First-principles data

Crystal, Symmetry, Method, V/N [Å³/atom], lab value
C29H29NO8S2, P1, r2SCAN+rVV10, 9.8, -
CeNF, P4/nmm, DFT (r2SCAN), 14.6, -
Ti-Au-Bi compound Ti6AuBi, Pm-3, DFT (r2SCAN), 17.5, -
rubidium indium sulfide RbIn3S5, P2/m, r2SCAN+rVV10, 24.5, -
B2 ScRh, Pm-3m, DFT (r2SCAN), 16.5, volume 16.45 Å³/atom (diffraction)
Co-Ir-Al compound CoIr5Al6, Cmmm, DFT (r2SCAN), 13.2, -
alpha-eucryptite (AlLiSiO4), -, DFT (r2SCAN), 11.2, volume 11.38 Å³/atom (diffraction)
Sr-Mg-Ir compound SrMg3Ir2, P6/mmm, DFT (r2SCAN), 20.8, -
Ir-Co-Ga compound Ir2CoGa, P4/mmm, DFT (r2SCAN), 13.4, -
Sc-Pd-In compound ScPd2In2, P-3m1, DFT (r2SCAN), 19.9, -
rubidium potassium cobalt selenide RbKCo2Se4, C2, r2SCAN+rVV10, 26.9, -
V-W-Cr compound V3W2Cr4, P-3m1, DFT (r2SCAN), 12.9, -
PtS4F, P-1, r2SCAN+rVV10, 21.6, -
Co2Ni4Cu, R-3m, DFT (r2SCAN), 10.7, -
cesium lithium europium oxide CsLiEu2O4, Cmcm, DFT (r2SCAN), 16.0, -
ScIr2Si2, I4/mmm, DFT (r2SCAN), 15.6, -
calcium tin fluoride CaSn2F11, Ibam, DFT (r2SCAN), 16.2, -
Pd-Au-Zn compound Pd5AuZn4, P4/mmm, DFT (r2SCAN), 14.4, -
La2NiCuCd4, Amm2, DFT (r2SCAN), 22.0, -
MnHoTeO6, C2/c, r2SCAN+U, 12.3, -
ZrHg3Se2Cl6, P21/c, r2SCAN+rVV10, 26.9, volume 27.17 Å³/atom (diffraction)
neptunium vanadium chloride Np2VCl8, C2/m, r2SCAN+U+rVV10, 25.2, -
Mo2CoNi, Pmm2, DFT (r2SCAN), 12.9, -
Hf-Cu-Au compound HfCu2Au, Pmmn, DFT (r2SCAN), 15.2, -
strontium indium chloride SrIn2Cl8, P2/c, r2SCAN+rVV10, 29.3, -
Th-Fe compound Th7Fe3, P63mc, DFT (r2SCAN), 25.3, -
AgCu4F7, Imm2, r2SCAN+U, 12.4, -
lanthanum palladium antimonide La3Pd7Sb4, C2/m, DFT (r2SCAN), 21.5, -
calcium tin selenide CaSn4Se6, P1, r2SCAN+rVV10, 28.5, -
Zr-Fe-Cu compound Zr3Fe2Cu, P4/mmm, DFT (r2SCAN), 16.8, -
calcium vanadium oxide Ca3V5O12, C2/c, r2SCAN+U, 12.0, -
Rb2Np2O7, Imma, DFT (r2SCAN), 17.3, -